DFT results

TiAl3-type Pd3In (I4/mmm) (-1.5% uniaxial strain along [100]) was studied in GGA-PBEsol, where its mean density of states in a window of roughly ±0.2 eV centred on E<sub>F</sub> equals 0.470 states/eV per atom, its ⟨v<sub>F</sub>⟩ equals 5.661 10⁵ m/s, its strain energy per atom equals 1.199 meV per atom and its uniaxial stress σ (positive in tension) equals -1.497 GPa.
Within rVV10+U, F8 Mg2 Ni1 Sr1 (P2/m) (↑↑↓ spin order) is found to have a net spin moment of 0.1 μB/atom.
S1 Zr1 (P4/nmm) ((110) in-plane biaxial strain of -1.5%) was studied in GGA-PBEsol, where its volume equals 17 Å³ per atom. Experiment gives unstrained S1 Zr1 (P4/nmm) a volume of 19.88 Å³/atom (diffraction).
Within optB88-vdW, Ag1 Mg1 Pd2 (Fm-3m) is found to have a volume of 16 Å³ per atom.
Within GGA-PBEsol, In1 N8 Sc1 Y6 (P2/m) (uniaxial strain ∥ [100]: -1.6%) is found to have an effective mass of electrons of 0.22 m₀.
C4 Hf1 Ti2 (Immm) (with the lattice vectors of HfTi<sub>2</sub>B<sub>4</sub>) was studied in r²SCAN, where its mean density of states in a window of roughly ±0.2 eV centred on E<sub>F</sub> equals 0.396 states/eV per atom.
Ga4 Hg1 In1 Te8 (P-42m) was studied in r²SCAN, where its volume equals 33 Å³ per atom.
O2 V1 (Fm-3m) was studied in r2SCAN+SOC, where its mean density of states in a window of roughly ±0.2 eV centred on E<sub>F</sub> equals 0.636 states/eV per atom, its maximum spin magnetic moment on a single atom equals 1.176 μ_B and its magnitude of the largest atomic orbital magnetic moment equals 0.021 μ_B.
Ga1 Mo1 (I4<sub>1</sub>/amd) was studied in LDA (VWN), where its mean density of states in a window of roughly ±0.2 eV centred on E<sub>F</sub> equals 0.639 states/eV per atom.
Within GGA-PBEsol, Al1 Ga3 O14 Si4 (P1) is found to have a theoretical density of 3.931 g/cm^3, a mean nearest-neighbour (NN) spacing of 1.661 angstrom, a unit-cell edge length a of 5.251 angstrom, a length of lattice vector b of 5.264 angstrom, a c-axis lattice parameter of 9.426 angstrom and a mean distance between the silicon site and the 4 closest atoms of 1.638 angstrom.
Al1 Au2 Cu5 (I4/mmm) was studied in MACE-MPA-0 (machine-learned potential), where its elastic stiffness constant C<sub>11</sub> equals 212.2 GPa, its elastic stiffness constant C<sub>12</sub> equals 47.37 GPa, its elastic stiffness constant C<sub>13</sub> equals 127.7 GPa, its elastic stiffness constant C<sub>33</sub> equals 155.6 GPa and its elastic stiffness constant C<sub>44</sub> equals 76.75 GPa.
Within r²SCAN, η-Cu<sub>2</sub>In is found to have a ΔH<sub>f</sub> of 0.1 eV atom⁻¹. Experiment gives Cu2In (P63/mmc) a formation enthalpy of -24 kJ/mol, or -0.0829 eV/atom (η).